DFT results

DFT (PBEsol) predicts that rocksalt sodium chloride [Fm-3m, #225] has a volume of 22.1 Å³/atom. In experiments on it, the volume is 21.99 Å³/atom (293 K, diffraction). DFT (PBEsol) predicts that WVGe2Si2 [P4/mmm, #123] has a bulk modulus of 187 GPa. HSE06@PBE gives AlB2N3 [I-4m2, #119] ((100) plane strained biaxially by -1%) a calculated band gap of 4.52 eV. LDA (VWN) gives BeZnS2 [P-4m2] (-2.4% uniaxial strain along [001]) a hole mass (harmonic mean over directions) of 0.424 m_e. DFT (PBE) gives Mg3S2 [R32, #155] (remark: doubtful: it includes the strain energy of another functional's geometry) an energy of formation of -0.65 eV/atom. GFN1-xTB (tight binding) gives 3C-SiC [F-43m] (+2% uniaxial strain along [110]) a volume of 11.4 Å³/atom. As measured, unstrained SiC (F-43m) has a volume of 10.35 Å³/atom (diffraction). DFT (PBE) gives zincblende gallium arsenide a volume of 23.7 Å³/atom. Experiment gives GaAs (F-43m) a volume of 22.59 Å³/atom (diffraction). SevenNet-0+D3(BJ) (machine-learned potential) predicts that boron nitride [F-43m, #216] ((001) plane strained biaxially by -4.5%) has a lowest optical phonon at the zone centre (negative if imaginary) of 809.2 cm⁻¹. DFT (PBEsol) predicts that PtS [P42/mmc] (remark: without LO-TO splitting) has a top optical phonon of 478 cm-1. r2SCAN meta-GGA gives TiTaRu2 [P4/mmm, #123] a density of states within about 0.2 eV of the Fermi level of 0.724 states/eV per atom and a mean Fermi velocity of 3.127 10⁵ m/s. DFT (PBE) gives rock-salt BaSe [Fm-3m] (-0.75% biaxial strain in the (001) plane) an energy relative to the unstrained cell of 1.287 meV/atom and a mean in-plane stress, positive in tension of -0.699 GPa. optB88-vdW gives AgCuAl [P3m1, #156] a volume of 15.2 Å³/atom. MS2 gives cesium silver antimony chloride double perovskite [Fm-3m, #225] (at a pressure of 4 GPa) a hole mass (harmonic mean over directions) of 0.332 m_e. MACE-MPA-0 (machine-learned potential) predicts that WVC2 [P-3m1, #164] has an elastic constant C44 of 215.1 GPa, a Poisson's ratio (Hill average) of 0.288, a longitudinal speed of sound in a polycrystal of 8.172 km/s, a transverse speed of sound in a polycrystal of 4.456 km/s and an elastic Debye temperature of 685.7 K. PET-OMAD-S (machine-learned potential) gives Zn2SSe [P3m1, #156] (remark: without LO-TO splitting) a top optical phonon of 300 cm-1. MACE-MPA-0 (machine-learned potential) predicts that fluorite-type titanium hydride (at a pressure of 1.5 GPa) has a volume of 7.0 Å³/atom. In the lab, TiH2 (Fm-3m) at ambient pressure shows a volume of 7.42 Å³/atom (diffraction).